[HSE06] (10-10) As2 Ga1 Y6 surface [P-62m], 20.3 Å film: theoretical energy band gap = 0.00 eV
[HISS] Br4 Hg1 Ti2 [C2/m]: theoretical energy band gap = 0.69 eV
[HSE06] (001) alpha-cristobalite silicon dioxide surface, 5.3 Å film: theoretical energy band gap = 5.25 eV [lab value: bulk SiO2 (phase not stated): band gap = 9.0 eV (indirect)]
[r2SCAN] (101) indium monobismuthide surface [P4/nmm], 13.8 Å film: theoretical energy band gap = 0.00 eV
[vdW-DF2] (11-20) In3 Mg2 Pd4 surface [P-3m1], 6.8 Å film: theoretical energy band gap = 0.00 eV
[HISS+SOC] As2 Mg2 Y1, thin film exposing the (11-20) face, about 11 Å thick (on the ordered crystal's own axes): theoretical energy band gap = 0.00 eV
[HSE03] W3Al8 [C2/m]: theoretical energy band gap = 0.00 eV
[MS1] Cd1 S2 Te3 Zn4 [R3m]: theoretical energy band gap = 0.75 eV
[HSE06] (11-20) Cu1 Ga1 N2 Ti4 surface [P-6m2], 7.4 Å film: theoretical energy band gap = 0.00 eV
[HSE06] Hf1 Se4 Ti1, atomically thin sheet: theoretical energy band gap = 0.63 eV
[r2SCAN] MgHg2SeTe2 [Cm], (010) surface, 4.5 Å film: theoretical energy band gap = 2.04 eV
[r2SCAN+SOC] (11-20) Ag1 La2 Si3 surface [P-6m2], 4.2 Å film: theoretical energy band gap = 0.00 eV
[HSE06] Au2Bi3 [P63/mmc], (0001) surface, 20.0 Å film: theoretical energy band gap = 0.00 eV
[HSE06] AGS [I4/mcm]: theoretical energy band gap = 1.01 eV [lab value: AgGaS2 (I-42d): band gap = 2.62 eV (298 K)]
[r2SCAN+rVV10] (100) Hf1 Ni2 Ti1 surface [P2_1/m], 9.5 Å film: theoretical energy band gap = 0.00 eV
[r2SCAN] Ag2 Be1 S4 Sn1 [I-4]: theoretical energy band gap = 1.41 eV
[PBEsol] B1 In2 Sb3 [I-4m2]: theoretical energy band gap = 0.00 eV
[r2SCAN] Al2 C1 Y6, thin film exposing the (111) face, about 11 Å thick (on the ordered crystal's own axes): theoretical energy band gap = 0.00 eV
[r2SCAN+D3(BJ)] Br2 Hf1 S2 [C2/m]: theoretical energy band gap = 1.92 eV
[HSE06] Ti3CoIr2Rh3Al3 [Imm2]: theoretical energy band gap = 0.00 eV
[r2SCAN] (100) Ga1 In1 Te3 surface [C2], 19.1 Å film (remark: doubtful: the cell's symmetry or starting geometry may have kept it from a lower structure): theoretical energy band gap = 0.81 eV
[LDA] Ga2 Mg6 Pt1 [P-62m]: theoretical energy band gap = 0.00 eV
[HSE06] Pt2 Si1 Y1 [Pnma]: theoretical energy band gap = 0.00 eV
[HSE06] (11-20) As1 Pt1 Sr1 surface [P-6m2], 4.3 Å film: theoretical energy band gap = 0.00 eV [lab value: bulk As1 Pt1 Sr1 (P63/mmc): band gap = 0 eV (a metal, no gap)]
[HSE06] InI2, (001) film, about 11 Å thick, with Br for the outermost I: theoretical energy band gap = 2.66 eV
[PBEsol] (100) sodium nickelate surface [Pmmn], 7.0 Å film: theoretical energy band gap = 0.00 eV
[HSEsol] (010) Al5 As3 Sb2 surface [Cm], 6.2 Å film: theoretical energy band gap = 0.76 eV
[PBEsol] VW5Mo6 [Immm]: theoretical energy band gap = 0.00 eV
[HSE06] (11-20) As2 Be2 Li1 Na1 surface [P-3m1], 5.7 Å film: theoretical energy band gap = 1.84 eV
[HSE06] In4S3Se3 [C2], (100) surface, 9.8 Å film: theoretical energy band gap = 1.57 eV
[HSE12] (11-20) Ce1 O6 Ti2 surface [P-31m], 7.6 Å film: theoretical energy band gap = 4.05 eV [lab value: bulk Ce1 O6 Ti2 (C2/m): band gap = 2.7 eV]
[r2SCAN] (110) Nb1 Ti8 surface [I4/mmm], 12.3 Å film: theoretical energy band gap = 0.00 eV